Calculated properties

Compound; Space group; experiment; Method; Result
V2O11S2; C2/c; -; HSE06; computed smallest direct band-gap energy Eg,dir 3.53 eV
Pt3ZnO6; Cmmm; -; HSE06; "computed smallest direct band-gap energy Eg,dir 1.27 eV; bandgap calculated with spin–orbit coupling (SOC) 1.11 eV"
Cd3ZnSe4; P-43m; -; HSE06; "computed smallest direct band-gap energy Eg,dir 1.65 eV; bandgap calculated with spin–orbit coupling (SOC) 1.52 eV"
BaHfS3 (barium hafnium sulfide); Pnma; -; HSE06; computed smallest direct band-gap energy Eg,dir 2.04 eV
SiPN3; P21; -; HSE06; computed smallest direct band-gap energy Eg,dir 5.90 eV
AgAl5Se8; F-43m; -; HSE06; computed smallest direct band-gap energy Eg,dir 1.40 eV
wurtz-stannite CdAg2SiS4; -; band gap 2.56 eV (powder, diffuse reflectance); HSE06; computed smallest direct band-gap energy Eg,dir 2.21 eV
Cr2PtO8; P-3; -; HSE06; computed smallest direct band-gap energy Eg,dir 2.61 eV